GaBP2 (space group P3m1), -1.6% biaxial strain in the (0001) plane by PBE+D3(BJ) -> total energy per atom referenced to zero strain 6.746 meV per atom, average in-plane stress (tensile positive) -4.140 GPa
wurtzite LiF, (0001)-plane biaxial strain: -1% by PBEsol -> unit-cell parameter a 3.066 Å, unit-cell edge length c 4.862 Å, ρ 2.176 g/cm^3, average distance from each atom to its closest neighbor 1.857 Å, minimum distance from Li to its nearest neighbors 1.857 Å, maximum first-shell bond length around lithium 1.870 Å [experiment: unstrained LiF (Fm-3m): density = 2.63 g/cm³ (given as specific gravity)]
Ce4AuPdCu2 (space group Pmmm) by PBE -> E_f -0.30 eV per atom
CdTe (space group Fm-3m), same cell size and shape as MnTe by LDA -> electronic DOS in a window of about ±0.2 eV centered on the Fermi energy 0.382 states/eV per atom, Fermi velocity averaged over the Fermi surface 7.543 10⁵ m/s
ordered Ge1.5Si1.5N4 (space group P-6), uniaxially strained by -1% along [0001] by PET-OMat-S (machine-learned potential) -> total energy per atom referenced to zero strain 1.516 meV per atom, uniaxial stress (+ tensile, − compressive) -4.203 GPa
Al4PAsSb2 (space group Cm) by PBEsol -> CBM effective mass 0.13 m0
tetragonal Sr2MgWO6, -3% biaxial strain in (001), no Poisson relaxation by r2SCAN (remark: without LO-TO splitting) -> highest phonon wavenumber at q = 0 (without LO–TO splitting) 902 cm-1 [experiment: unstrained Sr2MgWO6 (I4/m): highest zone-centre phonon = 857 cm⁻¹ (powder, Raman)]
K2CoNiO3 (space group C2/c) by r2SCAN -> maximum spin magnetic moment on a single atom 2.550 μ_B
Cs2MnS2 (space group Ibam), uniaxially strained by -0.75% along [001] by PBEsol -> maximum spin magnetic moment on a single atom 4.151 μ_B, total energy per atom referenced to zero strain 0.278 meV per atom, uniaxial stress (+ tensile, − compressive) -0.342 GPa
Li3N (space group P6/mmm), (10-10)-plane biaxial strain: -3% by PBE0 -> calculated Eg^dir 3.184 eV
CuZnCr4O8 (space group I-4m2), (100)-plane biaxial strain: +1.2% by PBEsol -> unit-cell edge length c 8.122 Å, ρ 5.451 g/cm^3, average distance from each atom to its closest neighbor 1.959 Å, minimum distance from Zn to its nearest neighbors 1.960 Å, maximum first-shell bond length around zinc 1.968 Å
Y4AsPSe3 (space group P-6m2) by PET-MAD-S 1.6 (machine-learned potential) -> atomic volume 27.7 Å³ per atom
ordered Sn1.5Ge1.5N4 (space group C2) by PET-OMAD-S (machine-learned potential) -> lowest optical-branch frequency at the BZ center (negative for an imaginary mode) 74.77 cm-1
ordered Sc0.5In0.5N (space group C2/m), +4.5% biaxial strain in (001), no Poisson relaxation by r2SCAN -> CBM effective mass 0.14 m0
IrNiO4 (space group Cmmm) by PBE+U -> maximum spin magnetic moment on a single atom 1.710 μ_B
AgCrSSe (space group R3m), at 3 GPa by SCAN -> calculated Eg 0.98 eV
ordered MoS1.5Te0.5 (space group Ima2) by PBEsol -> calculated Eg 0.00 eV
HfSiO4 (space group Cmmm) by PBEsol -> calculated Eg^dir 1.795 eV
Hg2TeS (space group P4/mmm) by MACE-MPA-0 (machine-learned potential) (remark: doubtful: it relaxed to a cell whose proportions differ from the given one's by over 8%) -> atomic volume 24.8 Å³ per atom
Pb2Bi2Se5 (space group P-3m1), +2% biaxial strain in (0001), no Poisson relaxation by rev-vdW-DF2 -> average distance from each atom to its closest neighbor 3.006 Å, minimum distance from Pb to its nearest neighbors 3.085 Å, maximum first-shell bond length around lead 3.097 Å
Mo5Ge3 (space group I4/mcm), (001)-plane biaxial strain: -0.8% by r2SCAN -> atomic volume 14.9 Å³ per atom
LaYLu2O6 (space group Pm), +1% uniaxial strain along [100] by PBEsol -> calculated Eg 3.53 eV
AgNaO (space group P4/mmm), at 2.5 GPa by r2SCAN (remark: doubtful) -> electronic DOS in a window of about ±0.2 eV centered on the Fermi energy 0.031 states/eV per atom
FeNiB (space group Amm2), uniaxially strained by +1.5% along [001] by PBE -> maximum first-shell bond length around iron 2.703 Å, mean ε_trans -0.424 %
cubic perovskite SrZrO3 by LDA -> atomic volume 13.8 Å³ per atom [experiment: SrZrO3 (Pnma): volume = 13.79 Å³/atom (diffraction)]
ordered Hg0.5Cd0.5Se (space group P3m1), at 1 GPa by PBEsol+D3(BJ) -> atomic volume 27.3 Å³ per atom
Fe2Co4TlGa (space group R-3m) by PBE -> ρ 10.07 g/cm^3, average distance from each atom to its closest neighbor 2.443 Å, unit-cell parameter a 4.140 Å, unit-cell edge length c 20.70 Å, average Fe-site bond length (14 nearest neighbors) 2.723 Å
CuTe2I, atomically thin sheet by LAK -> CBM depth below vacuum 4.01 eV
NaLiTa2O6 (space group Fm-3m), at 2.5 GPa by PBEsol -> unit-cell parameter a 7.848 Å, ρ 6.704 g/cm^3, average distance from each atom to its closest neighbor 2.125 Å, average Na-site bond length (12 nearest neighbors) 2.775 Å
ScNbP2I2 (space group P2/m) by LDA (remark: doubtful: it includes the strain energy of another functional's geometry) -> E_f -0.73 eV per atom
Tl3NbSe4 (space group I-43m), +2% biaxial strain in the (110) plane by PBE -> total energy per atom referenced to zero strain 1.658 meV per atom, average in-plane stress (tensile positive) 0.414 GPa
Ba2PbZr3O9 (space group P4/mmm) by PBE -> harmonic mean of the directional hole effective masses 1.654 m0